| Compound | Space group | System | Functional | Remark | Result | measured |
|---|---|---|---|---|---|---|
| trigonal Ge3N4 (germanium nitride) | P31c, #159 | under uniaxial strain of -1.2% in the [11-20] direction | r²SCAN+D3(BJ) | - | theoretical bandgap energy 2.94 eV | - |
| Sn3Se4Te2 | P-3m1 | +1.6% uniaxial strain along [11-20], other dimensions held | r²SCAN+D3(BJ)+SOC | - | DOS within ~0.2 eV of E_F 0.139 states/eV per atom | - |
| LaAu2Cd2 | I4/mmm | - | DFT (PBEsol) | - | volume 22.7 Å^3/atom | - |
| cubic perovskite BaMoO3 | Pm-3m | +0.5% uniaxial strain along [001] | LAK | - | DOS within ~0.2 eV of E_F 0.421 states/eV per atom; total energy per atom referenced to zero strain -0.343 meV per atom; longitudinal stress in uniaxial tension (+) or compression (−) 0.274 GPa | - |
| tetragonal Ga3BP4 | P-4m2, #115 | - | DFT (PBEsol) | without LO-TO splitting | highest Γ-point phonon frequency 635 cm⁻¹ | - |
| rhombohedral LiIrSe2 (lithium iridium selenide) | R-3m, #166 | - | r²SCAN+D3(BJ) | without LO-TO splitting | highest Γ-point phonon frequency 212 cm⁻¹ | - |
| B82-AlZr2 | - | - | DFT (r2SCAN) | - | lowest q = 0 optical phonon frequency ν_opt (minus sign if imaginary) 111.9 cm⁻¹ | - |
| PbZn3Te2Se2 | Cmm2 | - | OFR2 | - | electron effective mass 0.28 m₀ | - |
| monoclinic Mn3MgSeTe3 | C2, #5 | - | WC | doubtful: it includes the strain energy of another functional's geometry | heat of formation -0.23 eV atom⁻¹ | - |
| rhombohedral In4NPAs2 | R3m, #160 | - | DFT (PBEsol) | - | DOS within ~0.2 eV of E_F 0.098 states/eV per atom | - |
| Zn7S4TeSe2 | Cm | - | SevenNet-l3i5 (machine-learned potential) | - | heat of formation -0.71 eV atom⁻¹ | - |
| monoclinic Ni4Ti2ZrHfGe4 | Pm, #6 | - | DFT (PBEsol) | without LO-TO splitting | highest Γ-point phonon frequency 294 cm⁻¹ | - |
| rhombohedral AlGeP | R3m, #160 | with the lattice vectors of AlSiP | DFT (r2SCAN) | - | ⟨d_NN⟩ 2.347 angstrom; mean distance d_avg of the 4 nearest atoms from the Ge site 2.388 angstrom | - |
| SrFeN | P4/nmm | - | HSE12s | - | DOS within ~0.2 eV of E_F 0.316 states/eV per atom; spin polarization around the Fermi energy 34.93 %; maximum atom-resolved spin moment 3.196 μ_B | - |
| monoclinic PdAlTe4 (palladium aluminum telluride) | C2/m, #12 | (001)-plane biaxial strain: -1.6% | PET-OMAD-S (machine-learned potential) | without LO-TO splitting | highest Γ-point phonon frequency 291 cm⁻¹ | - |
| c-zirconium(IV) nitride | I-43d, #220 | (110)-plane biaxial strain: +0.5% | hybrid DFT (HSE06) | - | volume 11.0 Å^3/atom | unstrained Zr3N4 (I-43d): volume 10.94 Å³/atom (diffraction) |